When Hf<sub>4</sub>S<sub>3</sub>Se<sub>3</sub>Te<sub>2</sub> in P3m1, trigonal is calculated with HSE06 (remark: doubtful: it includes the strain energy of another functional's geometry), the ΔH<sub>f</sub> is -1.5 eV/atom.
When Zn<sub>3</sub>MgCa<sub>2</sub> in R-3m, rhombohedral is calculated with BLYP, the D(E) averaged from about 0.2 eV below to about 0.2 eV above E<sub>F</sub> is 0.686 states/eV per atom.
We ran LDA on IrB (iridium monoboride) in P-6m2, hexagonal and found that its D(E) averaged from about 0.2 eV below to about 0.2 eV above E<sub>F</sub> is 0.398 states/eV per atom, its ⟨v<sub>F</sub>⟩ is 4.443 10⁵ m/s and its energy per atom referenced to the P4/nmm structure is -15.13 meV/atom.
When Zn<sub>2</sub>CdCu<sub>3</sub>Te<sub>6</sub> in P3m1, trigonal is calculated with r2SCAN, the lowest zone-centre optic mode frequency (negative when imaginary) is 19.50 cm⁻¹.
When cubic scandium mononitride (+4.5% uniaxial strain along [111], other dimensions held) is calculated with HSEsol, the theoretical band-gap energy is 0.7 eV. Measurements on unstrained ScN (Fm-3m) find a band gap of 0.9 eV.
When InCaSI in R3m, rhombohedral is calculated with r2SCAN+rVV10, the lattice constant a is 4.151 Å, the unit cell dimension c is 25.22 Å, the density ρ is 4.154 g/cm³, the average nearest-neighbor distance ⟨d<sub>NN</sub>⟩ is 2.936 Å and the average distance between I and its 3 nearest neighbours is 3.126 Å.
When SrTa<sub>2</sub>O<sub>6</sub> (strontium metatantalate) in P-31m, trigonal is calculated with PET-OMat-S (machine-learned potential), the directionally averaged lattice thermal conductivity κ<sub>L</sub> at 300 K is 4.097 W/m·K, the phonon thermal conductivity κ<sub>ph</sub> in the plane normal to c at 300 K is 4.869 W/m·K, the lattice thermal conductivity parallel to c (300 K) is 2.554 W/m·K and the κ<sub>l</sub>,avg (300 K, no isotope scattering) is 4.101 W/m·K.
We ran r2SCAN on thiogallate-type cadmium aluminum selenide (on the lattice of MgAl2Se4) and found that its average nearest-neighbor distance ⟨d<sub>NN</sub>⟩ is 2.430 Å and its Cd-site bond length averaged over the 4 nearest neighbours is 2.646 Å.
When AlGa<sub>4</sub>AsP<sub>4</sub> in R3m, rhombohedral is calculated with PBEsol, the B<sub>0</sub> is 82 GPa.
When 2H-silicon carbide (started as wurtzite) is calculated with GFN1-xTB (tight binding), the average volume per atom is 11 Å^3/atom. When SiC (P63mc) is measured, the volume is 10.34 Å³/atom (diffraction).
We ran r2SCAN on In<sub>7</sub>P<sub>2</sub>As<sub>5</sub> in R3m, rhombohedral and found that its density ρ is 5.312 g/cm³, its average nearest-neighbor distance ⟨d<sub>NN</sub>⟩ is 2.606 Å, its lattice constant a is 4.279 Å, its unit cell dimension c is 73.33 Å and its In-site bond length averaged over the 4 nearest neighbours is 2.620 Å.
When PtCuF<sub>6</sub> in R-3, rhombohedral (-1% uniaxial strain along [0001]) is calculated with PBEsol, the average volume per atom is 12 Å^3/atom. Experiment gives unstrained PtCuF6 (P-1) a volume of 12.28 Å³/atom (diffraction).
When Cs3KAu2P2 in Pm (on the lattice of Cs3KAg2P2) is calculated with PBEsol, the lowest zone-centre optic mode frequency (negative when imaginary) is 40.89 cm⁻¹.
We ran HSE06 on VY<sub>4</sub>P<sub>2</sub>Se in P2/m, monoclinic and found that its magnetic moment per atom is 0.5 μ_B/atom.
We ran vdW-DF2 on VN<sub>2</sub>F<sub>4</sub> in P-1, triclinic and found that its lowest zone-centre optic mode frequency (negative when imaginary) is 37.73 cm⁻¹.
We ran PBEsol on InLi<sub>2</sub>NaP<sub>2</sub> in P-3m1, trigonal (remark: doubtful: two programs disagree under PBEsol) and found that its static dielectric constant is 45.